formula  symmetry  functional  cell volume per atom [A^3/atom]  measured
SnSe  F-43m  DFT (PBEsol)  36.9  SnSe (Fm-3m): volume = 27.27 Å³/atom (diffraction)